Calculated properties

## In2GaAs2Sb (Imm2), (010) surface, 12.9 Å film
DFT (PBEsol) results
ionization energy: 4.57 eV

## ZnIn<sub>2</sub> (#140), (101) surface, thickness t = 8.7 Å
DFT (PBE) results
density of states N(E) averaged over approximately E<sub>F</sub> ± 0.2 eV: 0.475 states/eV per atom

## ordered Cd<sub>0.75</sub>Zn<sub>0.25</sub>S<sub>0.5</sub>Se<sub>0.5</sub> (#156), neutral vacant S site (Va<sub>S</sub>) (next to 1 Cd and 3 Zn), periodic cell with 32 atoms
DFT (PBEsol) results
calculated largest energy gap near the Fermi level: 0.954 eV
calculated occupied-unoccupied gap: 0.954 eV

## SnGe (P3m1), neutral Sn vacancy (site 2 of 4), 32-atom cell
DFT (PBE) results
average outward displacement of the defect's nearest neighbors: -0.448 angstrom
largest atomic shift in the host crystal: 0.458 angstrom

## ZnCr<sub>2</sub>O<sub>4</sub> (zinc chromite) (#141)
HSE06 hybrid DFT results
calculated largest energy gap near the Fermi level: 4.238 eV
calculated occupied-unoccupied gap: 4.238 eV
largest atomic spin magnetic moment: 2.887 Bohr magnetons

## Nb<sub>2</sub>CN (#156), (11-20) surface, thickness t = 8.3 Å
PET-MAD-S 1.6 (machine-learned potential) results
specific surface energy: 1.83 J m⁻²

## CdPbSSe (#160), (11-20) surface, thickness t = 8.2 Å
DFT (PBEsol) results
average nearest-neighbour interatomic distance: 2.596 angstrom
geometric slab thickness excluding atomic radii: 6.925 angstrom
min. internuclear distance: 2.513 angstrom

## La<sub>2</sub>FeAlO<sub>6</sub> (#148), neutral antisite Fe on the La sublattice (Fe<sub>La</sub>), periodic cell with 40 atoms
DFT (PBE) results
remark: not the ground state; doubtful
net spin magnetisation per cell: 25 Bohr magnetons

## corundum (aluminum(III) oxide)
DFT (PBEsol) results
formation energy: -3.15 eV per atom
experimental value: formation enthalpy = -1675.7 kJ/mol (α)

## ordered Hf<sub>0.5</sub>Ti<sub>0.5</sub>Si<sub>2</sub> (#38)
PET-OMat-S (machine-learned potential) results
G<sub>Hill</sub>: 88.53 GPa
modulus of elasticity (Hill average): 215.7 GPa

## NiAs-type SnCu (#194)
DFT (PBE) results
remark: doubtful: it includes the strain energy of another functional's geometry
formation energy: -0.01 eV per atom

## ordered PbSe<sub>0.8</sub>Te<sub>0.2</sub> (#12), (110) surface, thickness t = 8.2 Å
r2SCAN meta-GGA results
ionization energy: 4.80 eV

## HgIn (#166), +2.4% biaxial strain in the (0001) plane
DFT (PBEsol) results
unit-cell parameter a: 3.683 angstrom
c: 12.85 angstrom
experimental value: unstrained HgIn (R-3m): a = 3.592, c = 13.072 Å (diffraction)

## CrF<sub>3</sub> (chromic fluoride) (#167), Ti incorporated on the Cr sublattice (Ti<sub>Cr</sub>), site fraction 1/8
r2SCAN meta-GGA results
remark: doubtful
energy of substitution: -2.37 eV

## In<sub>2</sub>NAs (#156), (11-20) surface, thickness t = 7.7 Å
DFT (PBEsol) results
average nearest-neighbour interatomic distance: 2.236 angstrom
geometric slab thickness excluding atomic radii: 7.173 angstrom
min. internuclear distance: 2.071 angstrom

## Sn2Si3C2Ge3 (R3m)
PET-MAD-S 1.6 (machine-learned potential) results
remark: without LO-TO splitting
highest optical phonon frequency at Γ: 735 cm⁻¹

## NbP (niobium monophosphide) (#109), Ti incorporated on the Nb sublattice (Ti<sub>Nb</sub>), site fraction 1/18
DFT (PBE) results
unit-cell parameter a: 3.340 angstrom
c: 11.43 angstrom
⟨d<sub>NN</sub>⟩ (dopant site, 6-fold coordination): 2.525 angstrom
per-atom volume change ΔV/V<sub>0</sub>: -0.144 %

## ordered Mg<sub>0.75</sub>Zn<sub>0.25</sub>O (#25), neutral vacant O site (Va<sub>O</sub>) (site 2 of 4), 32-atom supercell under +0.75% (010) biaxial strain ({0001} of the parent hexagonal lattice), pure-element chemical potentials
MS2 results
remark: doubtful: it includes the strain energy of another functional's geometry
defect formation enthalpy ΔH<sub>f</sub>: 5.22 eV

## MgAlB4 (Immm), neutral Al vacancy, 24-atom cell, from the pure elements
rev-vdW-DF2 results
defect formation enthalpy ΔH<sub>f</sub>: 2.10 eV

## WMo2Ni2 (C2/m), (100) surface, 11.9 Å film
DFT (PBE) results
specific surface energy: 2.73 J m⁻²

## SnSSe (#186), two-dimensional crystal, 3-layer
PBE+D3(BJ) results
remark: doubtful
electron affinity: 5.95 eV

## Ga3P2Sb (P3m1), Zn substituting for Ga (next to 4 P), 16.7% Zn
DFT (PBEsol) results
density of states N(E) averaged over approximately E<sub>F</sub> ± 0.4 eV: 0.166 states/eV per atom

## ordered In<sub>0.5</sub>Ga<sub>0.5</sub>Sb (#156), Hg incorporated on the Ga sublattice (Hg<sub>Ga</sub>), site fraction 1/9
DFT (PBEsol) results
unit-cell parameter a: 4.462 angstrom
c: 7.374 angstrom
⟨d<sub>NN</sub>⟩ (dopant site, 4-fold coordination): 2.778 angstrom
per-atom volume change ΔV/V<sub>0</sub>: 0.565 %

## Sr<sub>2</sub>AsH (#123), neutral vacant H site (Va<sub>H</sub>), periodic cell with 32 atoms
DFT (PBEsol) results
average outward displacement of the defect's nearest neighbors: 0.085 angstrom
largest atomic shift in the host crystal: 0.085 angstrom

## BiClF<sub>2</sub> (#123)
PET-MAD-S 1.6 (machine-learned potential) results
remark: doubtful: the cell and its end members may not have kept one structure
mixing energy relative to BiF<sub>3</sub> and BiCl<sub>3</sub> in the Pm-3m structure: -5.883 meV atom⁻¹

## FePdAs2Se2 (P21), (100) surface, 17.5 Å film
DFT (PBEsol) results
remark: doubtful
vacuum work function: 4.84 eV

## MgO (magnesium monoxide), thin (110)-oriented layer, approx. thickness 8 Å, Cd instead of the outermost Mg
HSE06@PBE results
ionization energy: 6.47 eV

## Tl<sub>2</sub>O (dithallium oxide) (#166), two-dimensional crystal, 2-layer
PBE+D3(BJ) results
ionization energy: 4.70 eV

## FePtNi6 (P4/mmm), neutral Pt-on-Ni antisite (next to 4 Fe and 8 Ni), 32-atom cell
DFT (PBEsol) results
density of states N(E) averaged over approximately E<sub>F</sub> ± 0.4 eV: 1.186 states/eV per atom
DOS spin polarization near E<sub>F</sub>: -47.30 %
net spin magnetisation per cell: 26.91 Bohr magnetons
largest atomic spin magnetic moment: 2.793 Bohr magnetons

## zinc-blende gallium monoarsenide, (110) surface, thickness t = 18.3 Å
DFT (PBE) results
specific surface energy: 0.57 J m⁻²
experimental value: surface energy = 0.87 J/m² ((110) face, fracture energy, fracture experiments)

## rhombohedral diindium trioxide, (0001) surface, thickness t = 9.7 Å
DFT (PBE) results
remark: doubtful: it includes the strain energy of another functional's geometry
specific surface energy: 1.09 J m⁻²

## GeCSi<sub>6</sub> (#6)
DFT (PBE) results
density of states N(E) averaged over approximately E<sub>F</sub> ± 0.4 eV: 0.097 states/eV per atom
mixing energy relative to GeSi<sub>3</sub> and CSi<sub>3</sub> in the P2/m structure: 17.48 meV atom⁻¹